We ran PBEsol on MgO6SrTi2 (P4mm) and found that its average volume per atom is 12 Å3/atom. When cristobalite-type AsBO4 (-0.75% biaxial strain in the (110) plane) is calculated with PBEsol, the lattice parameter along the a axis is 4.517 Å, the c lattice constant is 6.762 Å, the ρ is 3.604 g/cm³, the mean nearest-neighbour (NN) spacing is 1.512 Å, the shortest O–neighbor distance in the first coordination shell is 1.472 Å and the longest center-to-vertex distance in the O coordination polyhedron is 1.472 Å. Experimentally, unstrained AsBO4 (tetragonal, I-4) has a = 4.459, c = 6.796 Å and a density of 3.642 g/cm³ (calculated from X-ray cell). When Al3In (Pm-3m) (-0.75% biaxial strain in the (111) plane) is calculated with LDA, the average volume per atom is 18 Å3/atom. We ran Buckingham (force field) on TiO2-II (Pbcn) (+1.6% uniaxial strain along [001]) and found that its average volume per atom is 10 Å3/atom. Experiment gives unstrained TiO2 (P42/mnm) a volume of 10.41 Å³/atom (diffraction). We ran PET-OMAD-S (machine-learned potential) on Pt2S7SeSn2 (Cm) and found that its K0 is 41 GPa. When N3RuTiW (Pm) is calculated with MACE-MPA-0 (machine-learned potential), the formation energy is -0.5 eV per atom. When pyrochlore Hf2Lu2O7 is calculated with PBE, the average volume per atom is 13 Å3/atom. When a freestanding sheet of GeTeTl is calculated with PBE, the mean 2D Young's modulus is 60.70 N/m.